HISS gives Pb3MgSe4 (P4/mmm, #123) a calculated VBM–CBM gap of 0.80 eV.
HSE12 predicts that 2H-tungsten(IV) selenide (P63/mmc, #194) (+5.4% shear, axes [11-20] and [0001]) has a calculated VBM–CBM gap of 1.65 eV. In the lab, unstrained WSe2 (layer-type, P63/mmc) shows a band gap of 1.2 eV.
HSE06 hybrid DFT gives In2Al (P4/mmm) a calculated VBM–CBM gap of 0.00 eV.
DFT (PBEsol) predicts that W3SnSe4Te4 (Pmm2, #25) has a calculated VBM–CBM gap of 0.00 eV.
HSE06 hybrid DFT predicts that Pb5SSe3Te (I4mm, #107) (uniaxial strain ε = -0.75% along [001]) has a calculated VBM–CBM gap of 0.78 eV.
HISS+SOC gives In5GaAsPSb4 (Cm) a calculated VBM–CBM gap of 0.29 eV.
rMS-RPBEl gives Hf3W3Ge2Si (P-62m, #189) a calculated VBM–CBM gap of 0.00 eV.
BEEF-vdW predicts that PdPt5Fe2 (I4/mmm, #139) (remark: not the ground state) has a calculated VBM–CBM gap of 0.00 eV.
r2SCAN+rVV10 gives SnPbSi2O8 (C2/m, #12) (fixed SnGeSi2O8 cell) a calculated VBM–CBM gap of 3.27 eV.
DFT-LDA gives Na4AuI2Cl (P2/m, #10) a calculated VBM–CBM gap of 2.16 eV.
HSE06 hybrid DFT predicts that tantalum(V) oxide (Ta2O5) (Pmmn, #59) ((100) biaxial strain, ε = -0.8%) (remark: doubtful: the cell's symmetry or starting geometry may have kept it from a lower structure) has a calculated VBM–CBM gap of 3.63 eV. When unstrained Ta2O5 (phase not stated) is measured, the band gap is 4.0 eV.
LMBJ predicts that GaSb (P63mc) (on the lattice of InSb) has a calculated VBM–CBM gap of 0.00 eV. In experiments on unstrained GaSb (zincblende, F-43m), the band gap is 0.81 eV (4 K).
HSE06 hybrid DFT gives Zr6AlGa2N3 (C2/m, #12) a calculated VBM–CBM gap of 0.00 eV.
TASK gives LuZnPO (R-3m, #166) (uniaxial [1-100] strain of -2.4%, laterally clamped) a calculated VBM–CBM gap of 1.80 eV.
AM05+SOC gives AcZn2PAs2N2 (Fmm2, #42) a calculated VBM–CBM gap of 0.00 eV.
mTASK gives Cs2RbRhF6 (R-3, #148) a calculated VBM–CBM gap of 3.33 eV.
B3LYP+SOC gives ZnTl2SiP4 (I-42m, #121) a calculated VBM–CBM gap of 1.16 eV.
B3PW91 gives In3GaSe3S (R3m, #160) (P = 1 GPa) a calculated VBM–CBM gap of 1.48 eV.
HSEsol gives MgCdSn2P2As2 (P1, #1) a calculated VBM–CBM gap of 1.26 eV.
HSE06 hybrid DFT predicts that V2MoO8 (Cmm2, #35) (uniaxial [010] strain of -2.25%, laterally clamped) has a calculated VBM–CBM gap of 2.26 eV.
SOGGA gives WZnAl2 (I-4m2, #119) ((001) biaxial strain, ε_∥ = +2%, ε_⊥ = 0) a calculated VBM–CBM gap of 0.00 eV.
HSE06 hybrid DFT gives Rb3AuBr2 (I4/mmm, #139) a calculated VBM–CBM gap of 3.49 eV.
HSE06 hybrid DFT predicts that Sc2Ga3N5 (Imm2, #44) has a calculated VBM–CBM gap of 3.68 eV.
HSE06 hybrid DFT predicts that VIr2Zn (P4/mmm, #123) has a calculated VBM–CBM gap of 0.00 eV.
HISS gives KAg3ZrSe4 (P-43m, #215) a calculated VBM–CBM gap of 2.44 eV.
HSE06 hybrid DFT predicts that MgZn3Te4 (Pmm2, #25) has a calculated VBM–CBM gap of 2.38 eV. In experiments on MgZn3Te4 (alloy, F-43m), the band gap is 2.4 eV (UV-vis-NIR transmittance).
HISS predicts that Lu4S4TeSe (C2/m, #12) has a calculated VBM–CBM gap of 2.94 eV.
AK13 gives Be2ZnHgS4 (P-42m, #111) ((001) biaxial strain, ε_∥ = +1%, ε_⊥ = 0) a calculated VBM–CBM gap of 2.75 eV.
MS-B86bl gives NaPtPS4 (I4/mcm) (at 1 GPa) a calculated VBM–CBM gap of 1.66 eV.
DFT (PBEsol) predicts that AuSbO4 (I-4, #82) has a calculated VBM–CBM gap of 1.40 eV.
HSE06 hybrid DFT predicts that Ca2InGaN2 (P4mm) (at 6 GPa) has a calculated VBM–CBM gap of 0.00 eV.
HISS+SOC gives BaZn2Sn3 (P6/mmm) a calculated VBM–CBM gap of 0.00 eV.